{"compound": "intermetallic HfNiGa", "space_group": "#189", "method": "PBE", "shear modulus [GPa]": 82.3, "elastic modulus [GPa]": 208}
{"compound": "CsCl-type PdSc", "method": "r2SCAN", "shear modulus [GPa]": 40, "elastic modulus [GPa]": 107}
{"compound": "Tl2PdF4", "space_group": "I4/mmm", "method": "r2SCAN", "largest atom-resolved magnetic moment [Bohr magnetons]": 1.26, "saturation magnetic polarisation Js [T]": 0.00, "min(E_non-FM) − EFM [meV per magnetic atom]": -271}
{"compound": "potassium triborate (KB₃O₅)", "space_group": "#26", "method": "HSE06", "calculated E_gap [eV]": 5.86}
{"compound": "GdRu₂Si₂ (gadolinium ruthenium silicide)", "space_group": "#139", "method": "r2SCAN", "atomic volume [Å³ per atom]": 16.7}
{"compound": "strontium nickelate (SrNiO₃)", "space_group": "#221", "method": "r2SCAN", "mass density [g/cm³]": 5.89, "cohesive energy [eV atom⁻¹]": 4.74, "N(EF) [per eV per atom]": 0.84}
{"compound": "Al₂Mn₈WV₃Si₂", "space_group": "#123", "system": "double counting: fixed, kelvin: 600", "method": "PBEsol+DMFT at 600 K with a fixed double counting, paramagnetic", "PM-state E_gap (DMFT) [eV]": 0.0, "DMFT quasiparticle mass enhancement m*/mb": 2.0, "DMFT-calculated electronic heat capacity coefficient per f.u. [mJ/(mol K²)]": 86.9, "largest dynamically screened local magnetic moment along a single axis in the paramagnetic phase (DMFT) [Bohr magnetons]": 0.9, "largest single-axis instantaneous local moment from dynamical mean-field theory [Bohr magnetons]": 2.20}
{"compound": "KNiO₂ (potassium nickel oxide)", "space_group": "#33", "method": "r²SCAN+U", "net spin moment [Bohr magnetons per atom]": 0.00}
{"compound": "double perovskite YNaCs₂Br₆", "method": "r²SCAN+rVV10, harmonic", "r2SCAN frequency of the lowest optical mode at Γ (negative values denote imaginary frequencies) [1/cm]": -13, "r2SCAN wavenumber of the highest optical mode at Γ excluding the non-analytical term [1/cm]": 207, "r2SCAN minimum phonon frequency ω_min over cell-doubling modes (< 0 if imaginary) [1/cm]": -10, "largest imaginary phonon frequency (r2SCAN, given as negative, 0 if none) [1/cm]": -13, "max. phonon freq. (r2SCAN) [1/cm]": 237}
{"compound": "intermetallic LiGaSn₂", "space_group": "#20", "system": "no spin", "method": "r2SCAN", "E_f [eV atom⁻¹]": -0.16}
{"compound": "TiSiSe₃", "space_group": "#148", "method": "HSE06+D3", "calculated minimum direct band gap [eV]": 1.66, "mass density [g/cm³]": 4.82}
{"compound": "wurtzite boron monophosphide", "method": "HSE06", "net spin moment [Bohr magnetons per atom]": 0.00}
{"compound": "Y2CoMnO6", "space_group": "P21/c", "method": "PBE", "mass density [g/cm³]": 5.82, "energy relative to competing phases [meV atom⁻¹]": 33, "cohesive energy [eV atom⁻¹]": 6.08}
{"compound": "NaNbO3", "space_group": "R-3c", "experiment": "NaNbO3 (natroniobite): density 4.4 g/cm³ (natural mineral)", "method": "r2SCAN", "mass density [g/cm³]": 4.19, "energy relative to competing phases [meV atom⁻¹]": 15, "cohesive energy [eV atom⁻¹]": 5.93}
{"compound": "Th2IrPt3Ge4", "space_group": "P4mm", "method": "r2SCAN", "mass density [g/cm³]": 13.46, "cohesive energy [eV atom⁻¹]": 6.11, "N(EF) [per eV per atom]": 0.46}
{"compound": "BaW₃N₆ (barium tungsten nitride)", "space_group": "#193", "method": "r2SCAN", "atomic volume [Å³ per atom]": 15.0}
{"compound": "CrGeO₄H", "space_group": "#6", "method": "r²SCAN+U", "largest atom-resolved magnetic moment [Bohr magnetons]": 2.39, "saturation magnetic polarisation Js [T]": 0.00, "min(E_non-FM) − EFM [meV per magnetic atom]": -38}
{"compound": "K₂HgPdF₆ (potassium mercury palladium fluoride)", "space_group": "#225", "method": "r2SCAN", "E_f [eV atom⁻¹]": -2.11}
{"compound": "LiW₃Se₃ (lithium tungsten selenide)", "space_group": "#53", "method": "r2SCAN", "E_f [eV atom⁻¹]": -0.51}
{"compound": "rock-salt calcium monoselenide", "method": "HSE06, on r²SCAN+rVV10's cells", "HSE06 band gap volume deformation potential [eV]": 2.62, "pressure coefficient of the HSE06 band gap [meV per GPa]": -48.7}
{"compound": "ZnMnCl₄ (zinc manganese chloride)", "space_group": "#82", "method": "r²SCAN+U+rVV10", "mass density [g/cm³]": 2.87, "energy relative to competing phases [meV atom⁻¹]": 56}
{"compound": "CaMgSi", "space_group": "Pnma", "experiment": "band gap 0.26 eV (photoemission)", "method": "GW (G₀W₀@r²SCAN)", "calculated E_gap [eV]": 0.49}
{"compound": "Pu5Ru3", "space_group": "I4/mcm", "method": "PBE", "largest atom-resolved magnetic moment [Bohr magnetons]": 4.77, "saturation magnetic polarisation Js [T]": 1.72, "absolute value of the spin polarization at EF [%]": 80, "min(E_non-FM) − EFM [meV per magnetic atom]": 35}
{"compound": "anti-rutile dititanium nitride", "method": "PBE", "calculated E_gap [eV]": 0.00}
{"compound": "BaHgCrF₄ (barium mercury chromium fluoride)", "space_group": "#119", "method": "r²SCAN+U", "net spin moment [Bohr magnetons per atom]": 0.00}
{"compound": "Sm₂Li₂CS₂", "space_group": "#166", "method": "PBE", "remark": "4f moments left out", "net spin moment [Bohr magnetons per atom]": 0.00}
{"compound": "Ta₄FeGe (tantalum iron germanide)", "space_group": "#124", "method": "r2SCAN", "largest atom-resolved magnetic moment [Bohr magnetons]": 1.46, "saturation magnetic polarisation Js [T]": 0.00, "absolute value of the spin polarization at EF [%]": 0.0, "min(E_non-FM) − EFM [meV per magnetic atom]": -16}
{"compound": "barium cobalt orthosilicate (BaCoSiO₄)", "space_group": "#173", "method": "r²SCAN+U", "remark": "the magnetic order is undecided", "largest atom-resolved magnetic moment [Bohr magnetons]": 2.48, "saturation magnetic polarisation Js [T]": 0.00, "min(E_non-FM) − EFM [meV per magnetic atom]": 0.0}
{"compound": "U2CN", "space_group": "I41/amd", "method": "r²SCAN+rVV10", "atomic volume [Å³ per atom]": 15.0}
{"compound": "NaScGe2O6", "space_group": "C2/c", "method": "r2SCAN", "mass density [g/cm³]": 4.14, "energy relative to competing phases [meV atom⁻¹]": -29, "cohesive energy [eV atom⁻¹]": 5.42}
{"compound": "LiPd2Si", "space_group": "Fm-3m", "method": "PBE", "mass density [g/cm³]": 7.81, "energy relative to competing phases [meV atom⁻¹]": -63, "cohesive energy [eV atom⁻¹]": 4.09, "N(EF) [per eV per atom]": 0.42}
{"compound": "Cs2PdCl4", "space_group": "I4/mmm", "experiment": "Cs2PdCl4 (tetragonal, P4/mmm): density 3.39 g/cm³", "method": "HSEsol", "calculated minimum direct band gap [eV]": 3.49, "mass density [g/cm³]": 3.34, "energy relative to competing phases [meV atom⁻¹]": -43}